First-principles data

[PBE] Li2Pb2Mg2O5 in P-3m1: ρ = 6.888 g cm⁻³, mean NN distance = 2.226 Å, unit-cell edge length a = 3.310 Å, lattice parameter c = 14.15 Å, ⟨d⟩ from the Pb site to its 6 NNs = 2.574 Å
[PBEsol] In5GaP5Sb in P3m1: ρ = 4.917 g cm⁻³, mean NN distance = 2.526 Å, unit-cell edge length a = 4.164 Å, lattice parameter c = 20.70 Å, ⟨d⟩ from the P site to its 4 NNs = 2.532 Å
[PBE] SrPd2As2 in I4/mmm: ρ = 7.319 g cm⁻³, mean NN distance = 2.735 Å, unit-cell edge length a = 4.441 Å, lattice parameter c = 10.36 Å, ⟨d⟩ from the Pd site to its 4 NNs = 2.570 Å [observed: a = 4.376, c = 10.167 Å (ThCr2Si2-type, collapsed tetragonal, powder XRD)]
[LDA] Cd5Al3 in F222: ρ = 7.117 g cm⁻³, mean NN distance = 2.835 Å, unit-cell edge length a = 6.222 Å, unit-cell edge length b = 8.422 Å, lattice parameter c = 11.45 Å, ⟨d⟩ from the Cd site to its 12 NNs = 2.989 Å
[PBEsol] CoNi3 in P6_3/mmc: ρ = 9.377 g cm⁻³, mean NN distance = 2.443 Å, unit-cell edge length a = 4.902 Å, lattice parameter c = 4.000 Å, d_min(Ni–any atom) = 2.442 Å
[PBEsol] Cu2AgSn2 in P3m1: ρ = 8.630 g cm⁻³, mean NN distance = 2.633 Å, unit-cell edge length a = 4.409 Å, lattice parameter c = 5.400 Å, ⟨d⟩ from the Cu site to its 11 NNs = 2.796 Å
[PBEsol] ordered TlCl0.5Br0.5 in Amm2: ρ = 7.103 g cm⁻³, mean NN distance = 3.014 Å, unit-cell edge length a = 4.772 Å, unit-cell edge length b = 4.281 Å, lattice parameter c = 11.99 Å, Tl-site bond distance averaged over the first neighbor shell = 3.335 Å
[PBEsol] ordered Cd0.25Hg0.75S0.75Te0.25 in Pmm2: ρ = 8.805 g cm⁻³, mean NN distance = 2.717 Å, unit-cell edge length a = 3.921 Å, unit-cell edge length b = 5.645 Å, lattice parameter c = 7.992 Å, ⟨d⟩ from the Hg site to its 6 NNs = 2.813 Å
[PBE] Cu3Au-type Pd3Mn: ρ = 10.30 g cm⁻³, mean NN distance = 2.773 Å, unit-cell edge length a = 3.921 Å, ⟨d⟩ from the Mn site to its 12 NNs = 2.773 Å
[PBEsol] TiNbCrN3 in P-3m1, P-3m1 order with 0% unlike pairs: ρ = 6.880 g cm⁻³, mean NN distance = 2.086 Å, unit-cell edge length a = 3.007 Å, lattice parameter c = 14.47 Å
[PBEsol] SnZrSi2O8 in P3m1: ρ = 2.454 g cm⁻³, mean NN distance = 1.736 Å, unit-cell edge length a = 5.524 Å, lattice parameter c = 10.09 Å, ⟨d⟩ from the Zr site to its 4 NNs = 1.911 Å
[PBEsol] B2 NiTi: ρ = 6.764 g cm⁻³, mean NN distance = 2.571 Å, unit-cell edge length a = 2.969 Å, ⟨d⟩ from the Ni site to its 8 NNs = 2.571 Å [observed: density 6.45 g/cm³ (austenite), a = 3.015 Å]